First-principles data

At the r2SCAN+SOC level, rhombohedral Hf$_{2}$ZnN (R$\bar{3}$m) shows a density of states within about 0.2 eV of the Fermi energy of 0.354 states/eV per atom and a Fermi velocity averaged over the Fermi surface of 4.855 10⁵ m/s.
At the DFT-PBEsol level, an Au-on-Ge substitution (Au$_\text{Ge}$) in tetragonal GeO$_{2}$ (1 in every 16 substituted) shows a total magnetization of the cell of 1 μ_B and a largest on-site spin moment of 0.409 μ_B.
At the DFT-HSE06 level, Mo substituting for Bi (site 1 of 2) in La8SnBi4Te3 (R-3m) (1 in 8) shows a substitution energy of 6.12 eV.
At the DFT-PBEsol level, a Mn-on-Mo substitution (Mn$_\text{Mo}$) in beta-MoB$_{2}$ (1 in every 8 substituted) shows a substitution energy of 0.77 eV.
According to DFT-r2SCAN, Ag2HgSiSe2Te2 (C2) has a mean atomic volume of 28.8 Å³/atom.
At the DFT-r2SCAN level, the orthorhombic Zr$_{5}$In$_{3}$ (110) surface (Fmmm) (5.1-Å-thick slab) shows a density of states within about 0.2 eV of the Fermi energy of 1.058 states/eV per atom.
According to DFT-r2SCAN, a Co-on-Fe substitution (Co$_\text{Fe}$) in tetragonal FeIr$_{7}$ (I4/mmm) (1 in every 4 substituted) has a density of states within about 0.4 eV of the Fermi energy of 0.832 states/eV per atom, a DOS spin polarization near E$_{F}$ of 1.37 %, a total magnetization of the cell of 1.448 μ_B and a largest on-site spin moment of 3.332 μ_B.
At the r2SCAN+rVV10+SOC level, SrCuBi (P-6m2) (remark: doubtful: it includes the strain energy of another functional's geometry) shows a ΔH$_{f}$ of -0.58 eV per atom.
According to vdW-DF2, tetragonal SrNbNO$_{2}$ (I4cm) has a calculated VBM–CBM gap of 1.35 eV. Experiment gives SrNbNO2 (phase not stated) a band gap of 1.8 eV.
According to PET-OMAD-S (machine-learned potential), a neutral Sn monovacancy (V$_\text{Sn}$) in trigonal La$_{3}$RhPt$_{2}$Sn$_{3}$ (P31m) (vs. pure elements, 27 atoms/cell) has an E$_{f}$ of 1.97 eV.
At the DFT-PBEsol level, a Se-on-Cl substitution (Se$_\text{Cl}$) in hexagonal YH$_{2}$Cl (P6/mmm) (dopant: Se, 25%) (remark: doubtful) shows a calculated largest energy gap near the Fermi level of 0.247 eV.
According to DFT-HSE06, TiNi5 (F-43m) has a ΔH$_{f}$ of -0.08 eV per atom.
At the DFT-HSE06 level, a Te-on-Sb substitution (Te$_\text{Sb}$) (site 1 of 2) in monoclinic In$_{3}$GaSb$_{4}$ (C2) (1 in every 12 substituted) (remark: doubtful: it includes the strain energy of another functional's geometry) shows a substitution energy of -0.33 eV.
According to DFT-r2SCAN, cubic MgCd$_{3}$Ta$_{4}$Cu$_{16}$ (P$\bar{4}$3m) has a calculated VBM–CBM gap of 0.00 eV.
According to DFT-HSE06, a neutral Sb monovacancy (V$_\text{Sb}$) in tetragonal YNi$_{4}$Sb$_{2}$ (P4$_{2}$/mnm) (vs. pure elements, 28 atoms/cell) (remark: doubtful: it includes the strain energy of another functional's geometry) has an E$_{f}$ of 2.53 eV.
According to optB88-vdW, a Se-on-S substitution (Se$_\text{S}$) (next to 5 Cd and 1 Sn) in tetragonal Cd$_{3}$SnS$_{4}$ (P4/mmm) (1 in every 16 substituted) (remark: doubtful: it includes the strain energy of another functional's geometry) has a substitution energy of 0.32 eV.
According to r2SCAN+SOC, a Pb-on-Ag substitution (Pb$_\text{Ag}$) in monoclinic SrLa$_{2}$Ag$_{2}$Al$_{7}$ (C2/m) (1 in every 6 substituted) (remark: doubtful: it includes the strain energy of another functional's geometry) has a substitution energy of 0.80 eV.
According to DFT-PBEsol, the tetragonal MoPt$_{3}$Cu$_{2}$ (101) surface (P4/mmm) (5.3-Å-thick slab) has a calculated VBM–CBM gap of 0.00 eV.
According to DFT-r2SCAN, a Sn-on-Bi substitution (Sn$_\text{Bi}$) (site 2 of 2) in triclinic CsBi$_{2}$Br$_{7}$ (P$\bar{1}$) (1 in every 8 substituted) has a total magnetization of the cell of 1 μ_B and a largest on-site spin moment of 0.250 μ_B.
At the r2SCAN+rVV10 level, a W-on-Mn substitution (W$_\text{Mn}$) in triclinic MnPdO$_{4}$ (P$\bar{1}$) (1 in every 6 substituted) (remark: doubtful: the moment doesn't fit the electron count, so bands are partly filled on this k-mesh) shows a total magnetization of the cell of 3.835 μ_B and a largest on-site spin moment of 2.641 μ_B.
At the r2SCAN+D3(BJ) level, a 2D sheet of tetragonal OsO$_{2}$Cl$_{2}$ (I4/mmm) (N = 2 layers) (remark: doubtful) shows a magnetization M of 0.23 Bohr magnetons per atom.
According to WC, monoclinic Li$_{4}$Si$_{2}$TeSe$_{4}$S (Cm) (remark: doubtful: it includes the strain energy of another functional's geometry) has an E$_{mix}$ (ref. Li$_{2}$SiSe$_{2}$S and Li$_{2}$SiTeSe$_{2}$, both Cmc21) of 10.67 meV/atom.
According to rev-vdW-DF2, Fe substituting for V (next to 6 Se) in Mo2V2S3Se5 (P3m1) (1 in 6) has a substitution energy of 0.65 eV.
According to SCC-DFTB (tight binding), 4H-Ag (P63/mmc) has a mean atomic volume of 19.3 Å³/atom. When Ag (P63/mmc) is measured, the volume is 18.04 Å³/atom (diffraction).